DFT results

UCuAs2 (P4/nmm) (+1.5% biaxial strain in the (001) plane) was studied in r2SCAN, where its cell volume per atom equals 19 Å^3/atom.
orthorhombic SRO (Imma) was studied in MACE-MPA-0 (machine-learned potential), where its cell volume per atom equals 13 Å^3/atom. Experiment gives SrRuO3 (Pnma) a volume of 12.08 Å³/atom (diffraction).
Within optB88-vdW, CO2 (P42/mnm) is found to have a cell volume per atom of 14 Å^3/atom. When CO2 (Pa-3) is measured, the volume is 14.82 Å³/atom (150 K, diffraction).
tetragonal Ni3Pt5Si4 (nickel platinum silicide) (I-42m) (ordered I-42m structure with 75% unlike-atom pairs) was studied in PBEsol, where its cell volume per atom equals 14 Å^3/atom.
Within PBEsol, IrB (Cmcm) (+1.5% biaxial strain in the (010) plane) is found to have a cell volume per atom of 11 Å^3/atom.
Within GAM, Lu2AsSb (R-3m) is found to have a cell volume per atom of 27 Å^3/atom.
trigonal Ga2Al4N3As3 (P3m1) was studied in r2SCAN, where its cell volume per atom equals 16 Å^3/atom.
D03 Fe3Ge was studied in PBEsol, where its cell volume per atom equals 11 Å^3/atom. When Fe3Ge (P63/mmc) is measured, the volume is 12.21 Å³/atom (diffraction).
hexagonal Nb2Mo3N5 (niobium molybdenum nitride) (P-6m2) was studied in vdW-DF3-opt1, where its cell volume per atom equals 10 Å^3/atom.
trigonal In5GaN3As3 (P3m1) (under an applied pressure of 20 GPa) was studied in PBEsol, where its cell volume per atom equals 15 Å^3/atom.
Within r2SCAN, orthorhombic Cu2HgSnTe4 (copper mercury tin telluride) (Fmm2) is found to have a cell volume per atom of 30 Å^3/atom.
rhombohedral Mg4SSe2Te (R3m) was studied in PBEsol, where its cell volume per atom equals 27 Å^3/atom.